{"formula": "weberite-type La3TaO7", "xc": "r2SCAN+rVV10", "K0 [GPa]": 154}
{"formula": "Nd2 O12 Te3", "sg": "P-3m1", "xc": "DFT (r2SCAN)", "K0 [GPa]": 114}
{"formula": "Fe1 N1 Ni7", "sg": "P1", "xc": "DFT (r2SCAN)", "K0 [GPa]": 211}
{"formula": "N20 Nb12 Ta7", "sg": "P-6m2", "xc": "DFT-PBEsol", "K0 [GPa]": 343}
{"formula": "Be2SnSiP4", "sg": "Pmn21", "xc": "r2SCAN+rVV10", "K0 [GPa]": 91}
{"formula": "Al1 Mg1 Sc1 Se4", "sg": "P4_122", "xc": "DFT (r2SCAN)", "K0 [GPa]": 69}
{"formula": "C4 O2 Ti9", "sg": "P-3c1", "xc": "DFT (r2SCAN)", "K0 [GPa]": 210}
{"formula": "Mo6Ru3PtN2", "sg": "R32", "xc": "DFT (r2SCAN)", "K0 [GPa]": 317}
{"formula": "O8 Te1 W1 Zr1", "sg": "P1", "xc": "DFT (r2SCAN)", "K0 [GPa]": 105}
{"formula": "CrB2", "sg": "R-3m", "xc": "DFT (r2SCAN)", "K0 [GPa]": 203, "experiment": "CrB2 (P6/mmm): bulk modulus 230 GPa (powder, high-pressure X-ray diffraction)"}
{"formula": "I2 S1 Zn2", "sg": "P3m1", "xc": "r2SCAN+rVV10", "K0 [GPa]": 33}
{"formula": "ordered Ge0.75Si2.25N4", "sg": "P-6", "xc": "DFT (r2SCAN)", "K0 [GPa]": 240}
{"formula": "Fe4 N3", "sg": "I4/mmm", "xc": "DFT (r2SCAN)", "K0 [GPa]": 215}
{"formula": "Cu16 N1 O7", "sg": "I-43m", "xc": "DFT (r2SCAN)", "K0 [GPa]": 129}
{"formula": "Be2 H6 Mg1", "sg": "Ibam", "xc": "DFT (r2SCAN)", "K0 [GPa]": 21}
{"formula": "Ca2As", "sg": "I4/mmm", "xc": "r2SCAN+rVV10", "K0 [GPa]": 42}
{"formula": "tantalum pentoxide", "sg": "Cmmm", "xc": "r2SCAN+rVV10", "K0 [GPa]": 135}
{"formula": "lead tetraborate", "sg": "Pmn2_1", "xc": "DFT (r2SCAN)", "K0 [GPa]": 159}
{"formula": "Ga3 O5 Rb1", "sg": "Pna2_1", "xc": "DFT (r2SCAN)", "K0 [GPa]": 79}
{"formula": "Li1 Na1 O1", "sg": "P6_3/mmc", "xc": "DFT (r2SCAN)", "K0 [GPa]": 64}
{"formula": "3R delafossite YCuO2", "xc": "r2SCAN+U", "K0 [GPa]": 126}
{"formula": "NiAs-type magnesium selenide", "sg": "P6_3/mmc", "xc": "DFT (r2SCAN)", "K0 [GPa]": 66, "experiment": "MgSe (Fm-3m): bulk modulus 62.8 GPa (powder, energy-dispersive X-ray diffraction under pressure)"}
{"formula": "Ag2 Ni1 Sn3", "sg": "P6_3/mmc", "xc": "r2SCAN+rVV10", "K0 [GPa]": 88}
{"formula": "Hg10 S8 Se4 Si1 Tc1", "sg": "P1", "xc": "r2SCAN+rVV10", "K0 [GPa]": 27}